1. PtMn2Ge in No. 123, -3.6% axial strain along [100] at fixed cross-section: PBEsol magnetization M 1.2 μB per atom
2. wurtzite cadmium sulfide, [0001] axis strained uniaxially by +1%: PBEsol (remark: doubtful) mean high-frequency relative permittivity 6.275, directionally averaged long-wavelength refractive index 2.505; vs measured: unstrained CdS (P63mc): electronic permittivity 5.23, refractive index 2.6 (at 500 nm, 298 K)
3. VRuTa3N5 in No. 156: MACE-MPA-0 (machine-learned potential) average volume per atom 10 Å3/atom
4. Co4NbSc in No. 216: r2SCAN+rVV10 average volume per atom 13 Å3/atom
5. BiIrTi in No. 216: r²SCAN E_f -0.6 eV atom⁻¹
6. ZrHfBa2O6 in No. 225, (001)-plane biaxial strain: -2%: MACE-MPA-0+D3(BJ) (machine-learned potential) (remark: without LO-TO splitting) highest optical phonon frequency at Γ 828 cm^-1
7. Ca4As2ClI in No. 166: PET-OMat-S (machine-learned potential) lowest optical-branch frequency at the BZ center (negative for an imaginary mode) 34.69 cm^-1
8. ScYB4 in No. 47, m/n superlattice, m = 1, n = 1: r²SCAN dimensionless electron–phonon coupling λ_el-ph 0.377, electron mean free path λ (300 K) 9.894 nm
9. Cu3As in Pm-3m: rev-vdW-DF2 lowest optical-branch frequency at the BZ center (negative for an imaginary mode) -115.9 cm^-1
10. Al2PdPt in No. 225: AM05 average volume per atom 14 Å3/atom
11. ZrCaN2 in No. 166: HSE06 largest normal-mode wavenumber at the simulation cell's Brillouin-zone center 624.7 cm^-1
12. Zn2PtBaSi in No. 107, in the BaPtZn2Ge lattice: PBEsol N(E) within ~0.2 eV of E_F 0.431 states/eV per atom, polarization-averaged intraband plasma energy 4.402 eV, Drude plasma frequency for light polarized in the basal plane 4.101 eV, ω_p ∥ c 4.949 eV, (ρλ)_avg over directions 17.48 10⁻¹⁶ Ω m², resistivity–mean free path product in the basal plane 17.30 10⁻¹⁶ Ω m²
13. W3SiGe5 in No. 5, shear strain of +5.4% between the [001] and [010] directions: HISS+SOC calculated bandgap 0.0 eV
14. SnGaAu in No. 216: PBEsol C44 12.38 GPa, ν_VRH 0.424, polycrystalline longitudinal sound velocity 3.153 km s⁻¹, polycrystalline shear wave velocity 1.147 km s⁻¹, Debye temperature derived from elastic moduli 138.8 K
15. Bi3Sr2 in No. 71: r²SCAN calculated bandgap 0.0 eV
16. GeBi2Te4 in No. 166, [0001] axis strained uniaxially by -1.5%: optPBE-vdW (remark: without LO-TO splitting) highest optical phonon frequency at Γ 142 cm^-1; vs measured: unstrained GeBi2Te4 (R-3m): highest zone-centre phonon 152 cm⁻¹ (single crystal, 300 K, Raman scattering)
17. Cd5S2Se2Te in R3m: r²SCAN lowest optical-branch frequency at the BZ center (negative for an imaginary mode) 22.26 cm^-1, lattice thermal conductivity (κ_xx + κ_yy + κ_zz)/3 at 300 K 4.017 W m⁻¹ K⁻¹, κ_ph(300 K) perpendicular to the c axis 4.428 W m⁻¹ K⁻¹, isotropic average of the lattice thermal conductivity tensor at 300 K in the absence of isotopic disorder 4.082 W m⁻¹ K⁻¹
18. Ga4AuAg5Ca2 in No. 71: r²SCAN E_f -0.3 eV atom⁻¹
19. Zn2HgCdSe4 in No. 156, shear strain of +6.75% between the [11-20] and [1-100] directions: HSE06 (remark: without LO-TO splitting) highest optical phonon frequency at Γ 225 cm^-1
20. YAlCO in R-3m: PBEsol C13 103.4 GPa, C33 272.1 GPa, C44 112.1 GPa, ν_VRH 0.227, polycrystalline longitudinal sound velocity 8.226 km s⁻¹, polycrystalline shear wave velocity 4.886 km s⁻¹
21. Ag2MgSiO4 in C2/m: PBEsol+D3(BJ) electron band mass 0.40 m₀
22. IrTaCa in No. 129, in the CaHfIr lattice: rev-vdW-DF2 N(E) within ~0.2 eV of E_F 0.642 states/eV per atom
23. Hf2CN4 in P-3m1: HSE06 unit cell dimension a 3.521 Å, lattice constant c 8.023 Å, theoretical density 8.194 g/cm³, average nearest-neighbor distance 1.715 Å
24. NaLiCa2AsP in Pm: PBEsol E_f -0.9 eV atom⁻¹